compound	symmetry	case	theory	mean atomic volume [Å^3/atom]	measured
orthorhombic AgCNS	-	under uniaxial strain of -2% in the [001] direction	DFT (r2SCAN)	19.8	unstrained AgCNS (Pnnm): volume = 20.16 Å³/atom (diffraction)
Mg₂BeCd₃Se₆	P3m1	-	hybrid DFT (HSE06)	26.1	-
Pb₃CdSSe₃	P4mm	(001) plane strained biaxially by -1%	vdW-DF2	30.1	-
In2Pb	Fm-3m	-	DFT (LDA)	30.4	-
C₁₀H₈BrN₃O₂	P2₁/m	(001) plane strained biaxially by -1%	rVV10	10.4	unstrained C10H8BrN3O2 (P21/m): volume = 11.20 Å³/atom (250 K, diffraction)
NbRhAl₅	P4/mmm	-	rSCAN	16.0	-
Cu₃AsS₄	P4̄3m	(001) plane strained biaxially by -2.4%	DFT (r2SCAN)	17.8	unstrained Cu3AsS4 (Pmn21): volume = 18.46 Å³/atom (diffraction)
BaRhSi	P2₁3	(110) plane strained biaxially by -1%	DFT-PBEsol	23.5	-
Mg₆SnO₈	Fm3̄m	(001) plane strained biaxially by +1.5%	MACE-MPA-0 (machine-learned potential)	11.0	-
Ti₂Mo₂C₃N	R3̄m	-	hybrid DFT (HSE06)	9.9	-
CaPb₂Hf₃O₉	Cmmm	P = 3 GPa	PET-OMat-S (machine-learned potential)	13.9	-
Ga₃Al₅PAs₇	R3m	P = 1.5 GPa	DFT (r2SCAN)	22.1	-